Simulation summary

With PBE, we obtain for the (11-20) surface of SrGaSiH (space group P3m1) (6.3 Å film) an ionization energy of 4.0 eV.
Calculations on a neutral Ti-on-Hf antisite in HfTiO4 (space group Pc) (24-atom cell, from the pure elements) with AM05 (remark: doubtful: it includes the strain energy of another functional's geometry) yield a formation energy of 1.9 eV.
With LAK, we obtain for MgCu2-type SrAl₂ (space group Fd3̄m) a density of states within about 0.4 eV of the Fermi level of 0.462 states/eV per atom.
With r2SCAN, we obtain for the (001) surface of ThGeO4 (space group I41/a) (11.5 Å film) a surface energy of 1.1 J/m2.
With PET-OMat-S+D3(BJ) (machine-learned potential), we obtain for a sheet of ScSbSe₂Te (space group R3m) (layer number N = 1) a cleavage energy of 0.4 J/m2.
With r2SCAN, we obtain for a neutral Mg vacancy (next to 3 S and 1 Se) in Mg2SSe (space group R3m) (32-atom cell, from the pure elements) a formation energy of 6.1 eV.
With HSE06@PBE, we obtain for a sheet of SnPtSSe₃ (space group Pm) (layer number N = 1) (remark: doubtful: the k-points may have missed a band edge, or a crossing of bands) an electron affinity of 4.4 eV.
With PBE+D3(BJ), we obtain for a sheet of WReS₄ (space group Cm) (layer number N = 1) a work function of 4.4 eV.
With PBEsol, we obtain for wurtzite CuCl (space group P63mc) a volume of 19 Å³/atom. As measured, CuCl (P63mc) has a volume of 21.25 Å³/atom (diffraction).
With PBEsol, we obtain for a (001)-oriented Co₂Cu₂Al surface (space group I4/mmm) (t_film = 21.9 Å) a net magnetic moment of 0.3 μB/atom.
With PET-MAD-S 1.6 (machine-learned potential), we obtain for a vanadium atom occupying a hafnium lattice site in HfNbO₄ (space group P4̄m2) (1 of 4 replaced) a substitution energy of 3.9 eV.
With PBE, we obtain for the (001) surface of CdSb (space group Pbca) (8.7 Å film) an ionization energy of 4.5 eV.